First-principles data

[r²SCAN+U shifted to the HSE06 gap] LaCrIrO6 (space group P-31c): refractive index n (λ → ∞) = 2.75, optical permittivity ε_opt = 7.55, n at 589 nm = 1.56, zero-frequency electronic birefringence Δn(0) = 0.402, birefringence at a wavelength of 589 nm = 0.961, photon energy hν at the 1 per micron onset of direct absorption = 1.61 eV
[r²SCAN shifted to the HSE06 gap] CuPt-ordered GaAlAs2 (space group R3m): refractive index n (λ → ∞) = 3.03, optical permittivity ε_opt = 9.21, n at 589 nm = 3.41, zero-frequency electronic birefringence Δn(0) = 0.010, birefringence at a wavelength of 589 nm = 0.031, photon energy hν at the 1 per micron onset of direct absorption = 1.78 eV
[r²SCAN+U shifted to the HSE06 gap] VO2(M2) (space group C2/m): refractive index n (λ → ∞) = 2.71, optical permittivity ε_opt = 7.33, n at 589 nm = 3.10, zero-frequency electronic birefringence Δn(0) = 0.158, birefringence at a wavelength of 589 nm = 0.333, photon energy hν at the 1 per micron onset of direct absorption = 2.20 eV [lab value: VO2 (P21/c): refractive index = 2.76 (at 3400 nm), electronic permittivity = 12 (295 K, infrared micro-transmission)]
[r²SCAN shifted to the HSE06 gap] K2NaPdF6 (space group I4/mmm): refractive index n (λ → ∞) = 1.53, optical permittivity ε_opt = 2.35, n at 589 nm = 1.56, zero-frequency electronic birefringence Δn(0) = 0.026, birefringence at a wavelength of 589 nm = 0.021, reciprocal dispersive power = 28
[r²SCAN+U shifted to the HSE06 gap] BaSrMnWO6 (space group F-43m): refractive index n (λ → ∞) = 2.11, optical permittivity ε_opt = 4.47, n at 589 nm = 2.18, reciprocal dispersive power = 22, photon energy hν at the 1 per micron onset of direct absorption = 3.22 eV, theoretical absorption onset energy minus bandgap = 0.19 eV
[r²SCAN+rVV10 shifted to the HSE06 gap] C6H8Cl4N4Pd (space group P2_1/c): refractive index n (λ → ∞) = 1.85, optical permittivity ε_opt = 3.43, n at 589 nm = 1.90, zero-frequency electronic birefringence Δn(0) = 0.393, birefringence at a wavelength of 589 nm = 0.436, reciprocal dispersive power = 24
[r²SCAN+rVV10 shifted to the HSE06 gap] CsYBe2Br8 (space group R-3): refractive index n (λ → ∞) = 1.85, optical permittivity ε_opt = 3.41, n at 589 nm = 1.88, zero-frequency electronic birefringence Δn(0) = 0.006, birefringence at a wavelength of 589 nm = 0.008, reciprocal dispersive power = 31
[r²SCAN shifted to the HSE06 gap] ErYCu2O2S2 (space group P4mm): refractive index n (λ → ∞) = 2.48, optical permittivity ε_opt = 6.13, n at 589 nm = 2.61, zero-frequency electronic birefringence Δn(0) = 0.101, birefringence at a wavelength of 589 nm = 0.137, photon energy hν at the 1 per micron onset of direct absorption = 2.72 eV
[r²SCAN shifted to the HSE06 gap] Na2Ca(CO3)2 (space group R-3): refractive index n (λ → ∞) = 1.56, optical permittivity ε_opt = 2.43, n at 589 nm = 1.57, zero-frequency electronic birefringence Δn(0) = 0.142, birefringence at a wavelength of 589 nm = 0.149, reciprocal dispersive power = 65 [lab value: Na2Ca(CO3)2 (nyerereite, Cmc21): refractive index = 1.511 (at 589 nm, least principal value)]
[r²SCAN+rVV10 shifted to the HSE06 gap] Na2LaPrS4 (space group P2/m): refractive index n (λ → ∞) = 2.25, optical permittivity ε_opt = 5.04, n at 589 nm = 2.37, zero-frequency electronic birefringence Δn(0) = 0.121, birefringence at a wavelength of 589 nm = 0.146, reciprocal dispersive power = 13
[r²SCAN+rVV10 shifted to the HSE06 gap] TbPSe4 (space group P-1): refractive index n (λ → ∞) = 2.54, optical permittivity ε_opt = 6.46, n at 589 nm = 2.77, zero-frequency electronic birefringence Δn(0) = 0.203, birefringence at a wavelength of 589 nm = 0.251, photon energy hν at the 1 per micron onset of direct absorption = 2.43 eV
[r²SCAN shifted to the HSE06 gap] Sr2LaGa11O20 (space group Cm): refractive index n (λ → ∞) = 1.81, optical permittivity ε_opt = 3.28, n at 589 nm = 1.84, zero-frequency electronic birefringence Δn(0) = 0.033, birefringence at a wavelength of 589 nm = 0.034, reciprocal dispersive power = 43
[r²SCAN+rVV10 shifted to the HSE06 gap] Rb3Al2Bi3 (space group Cmcm): refractive index n (λ → ∞) = 3.13, optical permittivity ε_opt = 9.81, n at 589 nm = 4.13, zero-frequency electronic birefringence Δn(0) = 0.798, birefringence at a wavelength of 589 nm = 1.785, photon energy hν at the 1 per micron onset of direct absorption = 0.88 eV
[r²SCAN+rVV10 shifted to the HSE06 gap] C12H32Se2Si4 (space group P-1): refractive index n (λ → ∞) = 1.70, optical permittivity ε_opt = 2.90, n at 589 nm = 1.73, zero-frequency electronic birefringence Δn(0) = 0.079, birefringence at a wavelength of 589 nm = 0.085, reciprocal dispersive power = 38
[r²SCAN+rVV10 shifted to the HSE06 gap] C13H12ClNO (space group P-1): refractive index n (λ → ∞) = 1.78, optical permittivity ε_opt = 3.19, n at 589 nm = 1.83, zero-frequency electronic birefringence Δn(0) = 0.306, birefringence at a wavelength of 589 nm = 0.346, reciprocal dispersive power = 23
[r²SCAN+rVV10 shifted to the HSE06 gap] InP5 (space group Pmc2_1): refractive index n (λ → ∞) = 4.06, optical permittivity ε_opt = 16.5, n at 589 nm = 4.66, zero-frequency electronic birefringence Δn(0) = 0.414, birefringence at a wavelength of 589 nm = 0.530, photon energy hν at the 1 per micron onset of direct absorption = 1.20 eV
[r²SCAN shifted to the HSE06 gap] Na2LiMgH5 (space group Cmc2_1): refractive index n (λ → ∞) = 1.75, optical permittivity ε_opt = 3.05, n at 589 nm = 1.80, zero-frequency electronic birefringence Δn(0) = 0.012, birefringence at a wavelength of 589 nm = 0.016, reciprocal dispersive power = 19
[r²SCAN shifted to the HSE06 gap] SrAg2ZrF8 (space group Pmmm): refractive index n (λ → ∞) = 1.59, optical permittivity ε_opt = 2.54, n at 589 nm = 1.61, zero-frequency electronic birefringence Δn(0) = 0.013, birefringence at a wavelength of 589 nm = 0.015, reciprocal dispersive power = 59
[r²SCAN+rVV10 shifted to the HSE06 gap] CaGe5Br12 (space group C2/m): refractive index n (λ → ∞) = 2.32, optical permittivity ε_opt = 5.39, n at 589 nm = 2.46, zero-frequency electronic birefringence Δn(0) = 0.087, birefringence at a wavelength of 589 nm = 0.106, reciprocal dispersive power = 13
[r²SCAN+rVV10 shifted to the HSE06 gap] NaIn2PaSe4 (space group P2/m): refractive index n (λ → ∞) = 2.98, optical permittivity ε_opt = 8.89, n at 589 nm = 3.56, zero-frequency electronic birefringence Δn(0) = 0.565, birefringence at a wavelength of 589 nm = 0.909, photon energy hν at the 1 per micron onset of direct absorption = 1.55 eV
[r²SCAN shifted to the HSE06 gap] Sr2YRuO6 (space group P2_1/c): refractive index n (λ → ∞) = 2.20, optical permittivity ε_opt = 4.85, n at 589 nm = 2.34, zero-frequency electronic birefringence Δn(0) = 0.022, birefringence at a wavelength of 589 nm = 0.047, photon energy hν at the 1 per micron onset of direct absorption = 2.91 eV
[r²SCAN+rVV10 shifted to the HSE06 gap] SrZn2Cl6 (space group C2/c): refractive index n (λ → ∞) = 1.73, optical permittivity ε_opt = 3.00, n at 589 nm = 1.76, zero-frequency electronic birefringence Δn(0) = 0.016, birefringence at a wavelength of 589 nm = 0.017, reciprocal dispersive power = 43
[r²SCAN+rVV10 shifted to the HSE06 gap] HgGa2Cl8 (space group C2/m): refractive index n (λ → ∞) = 1.80, optical permittivity ε_opt = 3.24, n at 589 nm = 1.84, zero-frequency electronic birefringence Δn(0) = 0.078, birefringence at a wavelength of 589 nm = 0.085, reciprocal dispersive power = 29
[r²SCAN+rVV10 shifted to the HSE06 gap] C13H18O2 (space group P-1): refractive index n (λ → ∞) = 1.65, optical permittivity ε_opt = 2.71, n at 589 nm = 1.67, zero-frequency electronic birefringence Δn(0) = 0.061, birefringence at a wavelength of 589 nm = 0.069, reciprocal dispersive power = 54
[r²SCAN+rVV10 shifted to the HSE06 gap] C14H14N12O6Zn (space group P-1): refractive index n (λ → ∞) = 1.76, optical permittivity ε_opt = 3.08, n at 589 nm = 1.80, zero-frequency electronic birefringence Δn(0) = 0.425, birefringence at a wavelength of 589 nm = 0.479, reciprocal dispersive power = 25
[r²SCAN+rVV10 shifted to the HSE06 gap] Tm(OH)2Br (space group P2_1/m): refractive index n (λ → ∞) = 1.89, optical permittivity ε_opt = 3.56, n at 589 nm = 1.92, zero-frequency electronic birefringence Δn(0) = 0.097, birefringence at a wavelength of 589 nm = 0.102, reciprocal dispersive power = 44
[r²SCAN+rVV10 shifted to the HSE06 gap] Rb3Ca2UTe6 (space group C2/m): refractive index n (λ → ∞) = 2.49, optical permittivity ε_opt = 6.22, n at 589 nm = 2.46, zero-frequency electronic birefringence Δn(0) = 0.159, birefringence at a wavelength of 589 nm = 0.322, photon energy hν at the 1 per micron onset of direct absorption = 1.64 eV
[r²SCAN+rVV10 shifted to the HSE06 gap] KLi2NpBr6 (space group R3): refractive index n (λ → ∞) = 1.76, optical permittivity ε_opt = 3.10, n at 589 nm = 1.79, zero-frequency electronic birefringence Δn(0) = 0.003, birefringence at a wavelength of 589 nm = 0.006, reciprocal dispersive power = 38
[r²SCAN shifted to the HSE06 gap] Na2ThTeO6 (space group R-3): refractive index n (λ → ∞) = 1.82, optical permittivity ε_opt = 3.32, n at 589 nm = 1.85, zero-frequency electronic birefringence Δn(0) = 0.015, birefringence at a wavelength of 589 nm = 0.016, reciprocal dispersive power = 45
[r²SCAN shifted to the HSE06 gap] PbPdUO6 (space group P-31c): refractive index n (λ → ∞) = 2.52, optical permittivity ε_opt = 6.35, n at 589 nm = 2.83, zero-frequency electronic birefringence Δn(0) = 0.145, birefringence at a wavelength of 589 nm = 0.146, photon energy hν at the 1 per micron onset of direct absorption = 2.44 eV
[r²SCAN+rVV10 shifted to the HSE06 gap] ordered In0.5Ga0.5PS4 (space group P222): refractive index n (λ → ∞) = 2.11, optical permittivity ε_opt = 4.47, n at 589 nm = 2.19, zero-frequency electronic birefringence Δn(0) = 0.142, birefringence at a wavelength of 589 nm = 0.152, reciprocal dispersive power = 20
[r²SCAN+U shifted to the HSE06 gap] BaMgCoF6 (space group C2/c): refractive index n (λ → ∞) = 1.45, optical permittivity ε_opt = 2.10, n at 589 nm = 1.46, zero-frequency electronic birefringence Δn(0) = 0.003, birefringence at a wavelength of 589 nm = 0.004, reciprocal dispersive power = 88